{"formula": "rocksalt sodium chloride", "sg": "Fm-3m", "case": "geometry: r2SCAN", "experiment": "electronic permittivity 2.25 (NaCl structure, square of refractive index)", "xc": "r2SCAN with independent particles and HSE06's gap", "electronic permittivity": 2.51}
{"formula": "monoclinic NdPO4 (neodymium phosphate)", "sg": "P2_1/c", "xc": "r2SCAN0", "elastic constant C33 [GPa]": 213, "elastic constant C44 [GPa]": 60.8, "elastic constant C66 [GPa]": 57.4}
{"formula": "V5Ge3", "sg": "I4/mcm", "experiment": "V5Ge3 (P63/mcm): volume 14.23 Å³/atom (diffraction)", "xc": "vdW-DF-cx", "volume [Å³ per atom]": 13.4}
{"formula": "PbF2", "sg": "Fm-3m", "experiment": "highest zone-centre phonon 257 cm⁻¹ (300 K, Raman scattering)", "xc": "rVV10", "remark": "without LO-TO splitting", "top optical phonon [cm⁻¹]": 249}
{"formula": "orthorhombic dimolybdenum carbide", "experiment": "formation enthalpy -52.3 kJ/mol (orthorhombic, 298 K)", "xc": "LDA", "energy of formation [eV per atom]": -0.20}
{"formula": "monticellite (calcium magnesium orthosilicate)", "experiment": "shear modulus 55.2 GPa (monticellite (olivine), single crystal, 298 K, isotropic average)", "xc": "MS2", "isotropic shear modulus [GPa]": 57.9, "isotropic Young's modulus [GPa]": 148, "isotropic Poisson's ratio": 0.275, "elastic constant C11 [GPa]": 155, "elastic constant C12 [GPa]": 78.5, "elastic constant C13 [GPa]": 60.6}
{"formula": "cubic Laves phase Al2Gd", "experiment": "C44 64.61 GPa (4 K, measured elastic constants)", "xc": "HSEsol", "elastic constant C33 [GPa]": 185, "elastic constant C44 [GPa]": 65.9, "elastic constant C66 [GPa]": 65.9}
{"formula": "orthorhombic silver chromate", "experiment": "formation enthalpy -176.2 kcal/mol (298 K)", "xc": "RPBE", "remark": "it relaxed far from the starting structure", "energy of formation [eV per atom]": -1.03}